Calculated properties

According to G0W0+BSE, monoclinic GeIBr2 (C2/m) has a binding energy of the lowest direct exciton of 1.389 eV, an energy of the lowest bright exciton of 3.449 eV and a refractive index at 589 nm with excitons of 1.878.
According to rVV10, skippenite (Bi2Se2Te) (R-3m) (under uniaxial strain of +1.2% in the [0001] direction) has a mean electron effective mass of 0.11 electron masses.
According to evGW0@PBEsol, rhombohedral double perovskite Ba2BiTaO6 (pressurized to 4 GPa) has a calculated band gap of 3.6 eV. Measurements on Ba2BiTaO6 (R-3) find a band gap of 3.2 eV (film, 40 nm, optical absorption).
According to MACE-MPA-0 (machine-learned potential), rhombohedral ZnFe2CrO6 (R3) has an elastic constant C44 of 42.85 GPa, a Poisson's ratio (Hill average) of 0.334, a longitudinal speed of sound in a polycrystal of 6.348 km/s, a transverse speed of sound in a polycrystal of 3.171 km/s and an elastic Debye temperature of 483.6 K.